DFT results

| Compound | Symmetry | Theory | Result | experiment |
|---|---|---|---|---|
| rhodium germanide | P2₁/c, #14 | r²SCAN | V/N 14.6 A^3/atom | RhGe (Pnma): volume 15.01 Å³/atom (diffraction) |
| CdMn₂O₆Sn | R3, #146 | r2SCAN+U | mh (∥ ab) 1.1 m0; c-axis hole effective mass 1.2 m0 | - |